Computed values

InLaSiSn (space group Pmmm), fixed LaInGaSn cell
functional: hybrid DFT (HSE06)
D(E) averaged from about 0.2 eV below to about 0.2 eV above E_F: 0.452 states/eV per atom

Al3NPAs (space group Imm2), +1% uniaxial strain along [010], other dimensions held
functional: hybrid DFT (HSE06)
calculated electronic band gap: 1.19 eV

Ta3N5 (space group Cmcm)
functional: optB88-vdW
volume per atom: 12.8 Å^3/atom
measured: volume 12.82 Å³/atom (diffraction)

BiFTe (space group P6₃mc), ε_biax = +1% in the (0001) plane
functional: PET-MAD-S 1.6 (machine-learned potential)
lowest zone-center optical phonon frequency (negative if imaginary): 12.44 cm⁻¹

Cl₆Cs₂KY (space group Fm3̄m)
functional: DFT (PBEsol)
ΔE_f: -2.22 eV atom⁻¹

ZnO2 (space group Pa-3), +2% biaxial strain in the (001) plane
functional: hybrid DFT (HSE06)
volumetric mass density: 5.426 g cm⁻³
mean nearest-neighbor separation: 1.662 angstrom
shortest O–neighbor distance in the first coordination shell: 1.455 angstrom
maximum distance from O to its first-shell neighbors: 1.455 angstrom
strain perpendicular to the (001) plane: -1.740 %
measured: unstrained ZnO2 (Pa-3): density 5.5 g/cm³

BiF₁₂MgSb (space group P1), ε_biax = -1.5% in the (001) plane
functional: rVV10
remark: without LO-TO splitting
top zone-centre optical mode: 639 cm⁻¹

AsB₂BaBiO₇ (space group R3)
functional: DFT (PBEsol)
volume per atom: 13.4 Å^3/atom

Hf2Ti2O (space group P4/mmm), +2% uniaxial strain along [110]
functional: hybrid DFT (HSE06)
calculated electronic band gap: 0.00 eV

LaO₄Rb₂Y (space group P2/m)
functional: DFT-LDA
static relative permittivity: 16.9

AgB₂LiS₄ (space group I4̄)
functional: DFT-LDA
calculated electronic band gap: 1.77 eV

LiN₂Ta (space group I4̄2d)
functional: PET-MAD-S 1.6 (machine-learned potential)
bulk modulus B_0: 82 GPa

Al₃AuSi₂Y₃ (space group P6̄2m)
functional: DFT (r2SCAN)
ρ_ab (phonon-limited, 300 K): 67.56 micro-ohm cm
c-axis ρ_e-ph at 300 K: 155.4 micro-ohm cm
dimensionless electron–phonon coupling λ_el-ph: 1.085
electron mean free path (EMFP) at 300 K: 3.052 nm

Cl₆Mo (space group R3̄), 8 GPa
functional: SCAN
calculated electronic band gap: 0.76 eV

HfPd₂Ti₃ (space group P4mm)
functional: r²SCAN+SOC
volume per atom: 16.8 Å^3/atom

S₂Sb₂Te (space group R3̄m), ε_biax = +0.75% in the (0001) plane
functional: r²SCAN+D3(BJ)
unit-cell parameter a: 4.049 angstrom
lattice constant c: 28.47 angstrom
volumetric mass density: 5.363 g cm⁻³
mean nearest-neighbor separation: 2.779 angstrom
shortest Sb–neighbor distance in the first coordination shell: 2.691 angstrom
maximum distance from Sb to its first-shell neighbors: 2.691 angstrom

cesium nitrate (CsNO₃) (space group Pmmn)
functional: DFT (PBEsol)
volume per atom: 17.3 Å^3/atom
measured: CsNO3 (P31): volume 18.00 Å³/atom (diffraction)

Au₂GaMgZn (space group P3m1)
functional: BEEF-vdW
D(E) averaged from about 0.2 eV below to about 0.2 eV above E_F: 0.275 states/eV per atom

CdI₂Mg (space group P6₃/mmc)
functional: DFT (r2SCAN)
remark: doubtful: two programs disagree under PBEsol
lattice constant c: 23.35 angstrom

NbB4 (space group P63/mmc)
functional: DFT-LDA
volume per atom: 8.5 Å^3/atom

BaCaSe₄Sr₂ (space group P2/m), -3% strain along [100], no Poisson relaxation
functional: DFT (PBEsol)
lowest zone-center optical phonon frequency (negative if imaginary): 59.74 cm⁻¹

Ba₃O₇Sn₂ (space group Cmmm)
functional: DD-r²SCANH
calculated electronic band gap: 4.53 eV

O₈Sn₃Ti (space group C222)
functional: AM05
volume per atom: 13.7 Å^3/atom

Co₂FeZn (space group P4/mmm)
functional: DFT (r2SCAN)
ΔE_f: -0.05 eV atom⁻¹